[DFT (r2SCAN)] tetragonal GaIn₂AlAs₄ in P4̄2m, #111, -0.8% strain applied along the [001] axis: lowest optical phonon frequency at Γ (imaginary shown as negative) = 55.36 cm⁻¹
[DFT-PBE] rhombohedral In₃Au₂Pd in R3m, #160, under biaxial strain of +1% in the (0001) plane: strain perpendicular to the (0001) plane = -1.217 %
[DFT-PBE] orthorhombic nickel germanide in Pnma, #62: formation energy = -0.27 eV/atom
[DFT-PBE] tetragonal Hf₂CN in P4/mmm, #123, under biaxial strain of -1.6% in the (001) plane: electronic DOS in a window of about ±0.2 eV centered on the Fermi energy = 0.220 states/eV per atom, ⟨v_F⟩ = 8.998 10⁵ m/s, mean in-plane stress σ_∥ (positive = tensile) = -10.96 GPa
[DFT-PBE] cubic Ag₂ZnGe in Fm3̄m, #225: bulk resistivity × MFP, directional mean = 10.29 10⁻¹⁶ Ω m²
[DFT (r2SCAN)] tetragonal ZrCs₂F₄I₂ in P4/mmm, #123, constrained to the Cs₂ZrF₄Br₂ lattice: calculated VBM–CBM gap = 0.00 eV
[DFT (r2SCAN)] orthorhombic VSi in Cmmm, #65: electronic DOS in a window of about ±0.2 eV centered on the Fermi energy = 0.641 states/eV per atom, ⟨v_F⟩ = 4.952 10⁵ m/s
[SCAN] orthorhombic Al₂RhTi in Pmc2₁, #26: calculated VBM–CBM gap = 0.00 eV
[DFT (r2SCAN)] LuGa3 in Pm-3m: cell volume per atom = 18.1 Å³/atom; vs expt.: volume = 18.11 Å³/atom (diffraction)
[SCAN] tin monosulfide (SnS), 2D form: ionization potential = 4.59 eV
[DFT-PBE] wurtzite boron phosphide, under biaxial strain of -1% in the (0001) plane: calculated VBM–CBM gap = 0.94 eV; vs expt.: unstrained BP (zinc blende, F-43m): band gap = 2.0 eV
[DFT (LDA)] monoclinic Nb₅TaN₆ in C2/m, #12: cell volume per atom = 10.5 Å³/atom
[DFT-PBEsol] orthorhombic NbRuO₄ in Cmmm, #65: mass per unit volume = 6.471 g/cm^3, ⟨d_NN⟩ = 1.997 Å, lattice parameter along the a axis = 6.495 Å, cell length b = 6.594 Å, unit cell dimension c = 3.091 Å, mean distance between the ruthenium site and the 6 closest atoms = 1.997 Å
[GFN1-xTB (tight binding)] CSi7 in Amm2: cell volume per atom = 19.1 Å³/atom
[DFT-PBE] BaSrRu2O6 in Fm-3m: electronic DOS in a window of about ±0.2 eV centered on the Fermi energy = 0.537 states/eV per atom, spin polarisation in the vicinity of the Fermi level = 4.00 %, largest local spin magnetic moment μ_spin = 1.076 μB
[GFN1-xTB (tight binding)] titanium dioxide-II: cell volume per atom = 9.2 Å³/atom; vs expt.: TiO2 (P42/mnm): volume = 10.38 Å³/atom (diffraction)
[GW (G₀W₀@PBE)] fluorite cadmium fluoride, under biaxial strain of -1.2% in the (001) plane: calculated lowest direct band-gap energy E_dir = 6.365 eV; vs expt.: unstrained CdF2 (Fm-3m): smallest direct gap = 8.7 eV
[MACE-MPA-0 (machine-learned potential)] defect chalcopyrite cadmium thiogallate: cell volume per atom = 23.6 Å³/atom; vs expt.: volume = 22.37 Å³/atom (diffraction)
[DFT-PBEsol] trigonal Mn₂SrAs₂ in P3̄m1, #164, under biaxial strain of -1% in the (0001) plane (remark: not the ground state): lattice parameter along the a axis = 3.922 Å, unit cell dimension c = 7.297 Å, mass per unit volume = 5.933 g/cm^3, ⟨d_NN⟩ = 2.510 Å, minimum distance from Mn to its nearest neighbors = 2.370 Å, longest Mn bond length in the first coordination shell = 2.399 Å; vs expt.: Mn2SrAs2 (trigonal, corrugated honeycomb Mn layers, P-3m1): a = 4.29, c = 7.24 Å (single crystal, 5 K, single-crystal neutron diffraction)
[PET-OMat-S (machine-learned potential)] rhombohedral NbLi₇O₆ in R3, #146: cell volume per atom = 9.5 Å³/atom
[DFT-PBEsol] SrRuO3 in I4/mcm, +1.5% biaxial strain in the (001) plane, other dimensions held: ⟨d_NN⟩ = 2.103 Å, minimum distance from Sr to its nearest neighbors = 2.562 Å, longest Sr bond length in the first coordination shell = 3.041 Å
[DFT-PBE] AlB2-type VB2 in P6/mmm: electronic DOS in a window of about ±0.2 eV centered on the Fermi energy = 0.418 states/eV per atom, ⟨v_F⟩ = 4.781 10⁵ m/s, isotropically averaged Drude plasma energy = 5.971 eV, intraband plasma energy for polarisation parallel to the basal plane = 5.674 eV, intraband plasma energy for polarisation parallel to the c axis = 6.523 eV, bulk resistivity × MFP, directional mean = 7.209 10⁻¹⁶ Ω m²
[PET-OMat-S (machine-learned potential)] orthorhombic titanium orthosilicate (TiSiO₄) in Cmmm, #65 (remark: without LO-TO splitting): ω_max(Γ) = 829 cm⁻¹
[r²SCAN+rVV10] TaNbAl6 in C2 (remark: doubtful: it includes the strain energy of another functional's geometry): formation energy = -0.43 eV/atom
[rev-vdW-DF2] trigonal PtGeSb₂Te₅ in P3m1, #156, under biaxial strain of +1.5% in the (0001) plane, other dimensions fixed: electronic DOS in a window of about ±0.2 eV centered on the Fermi energy = 0.708 states/eV per atom, strain energy per atom = 4.406 meV per atom, mean in-plane stress σ_∥ (positive = tensile) = 1.553 GPa
[PBE+D3(BJ)] 4H-tin disulfide: lattice parameter along the a axis = 3.666 Å, unit cell dimension c = 11.64 Å, mass per unit volume = 4.481 g/cm^3, ⟨d_NN⟩ = 2.582 Å; vs expt.: a = 3.65, c = 11.8 Å (berndtite-4H); SnS2 (α): density = 4.5 g/cm³
[SCAN] moncheite (platinum ditelluride): electronic DOS in a window of about ±0.2 eV centered on the Fermi energy = 0.395 states/eV per atom
[SevenNet-l3i5 (machine-learned potential)] tetragonal SnMgO₂ in P4mm, #99 (remark: doubtful: it includes the strain energy of another functional's geometry): formation energy = -1.76 eV/atom
[AM05] monoclinic sodium ferrite (NaFeO₂) in C2/m, #12, under biaxial strain of +1% in the (001) plane: cell volume per atom = 10.7 Å³/atom; vs expt.: unstrained NaFeO2 (Pna21): volume = 13.60 Å³/atom (diffraction)
[PET-OMat-S (machine-learned potential)] orthorhombic CrW₂TeO₁₂ in Imm2, #44 (remark: without LO-TO splitting): ω_max(Γ) = 1002 cm⁻¹
[PBE+D3(BJ)] rhombohedral BiSbSeTe₂ in R3m, #160, +1.2% strain applied along the [0001] axis: mean transverse strain ε_trans = -0.310 %
[DFT-PBE] SnVSe₄, 2D form: E_vac − E_F = 5.39 eV